Simulation summary

Compound; Space group; Case; Method; Remark; Mean atomic volume [A^3/atom]; observed
C4H5F2NO2; P21/c; -; rVV10; -; 9; volume 9.49 Å³/atom (293 K, diffraction)
In5BAlN7; R3m; -; DFT-r2SCAN; -; 11; -
CsAlS2; C2/c; -0.75% uniaxial strain parallel to [010]; DFT-PBEsol; -; 30; -
PtS2F2; C2/m; -; rev-vdW-DF2; -; 19; -
C3H9ClSi; P21/m; biaxially strained by +3% in the (100) plane; PET-OMat-S+D3(BJ) (machine-learned potential); -; 11; unstrained C3H9ClSi (P21/m): volume 11.72 Å³/atom (157 K, diffraction)
TiZnPt10P2; I4/mmm; -; optPBE-vdW; -; 16; -
C4H3Cl2NS; P21/c; pressure: 1.5 GPa; r2SCAN+D3(BJ); -; 13; C4H3Cl2NS (P21/c) at ambient pressure: volume 15.05 Å³/atom (293 K, diffraction)
TiMnCo6; P4/mmm; -; DFT-r2SCAN; doubtful; 12; -
magnesium orthotitanate; I-42d; -; DFT-r2SCAN; -; 13; -
LaCrCl2F4; I4/mmm; spins ferromagnetic; r2SCAN+rVV10; -; 23; -
CrWMo2C2N2; P-3m1; -; optPBE-vdW; -; 10; -
Te2Se; R3m; +1.2% biaxial strain in the (0001) plane; HSE06+D3; -; 31; -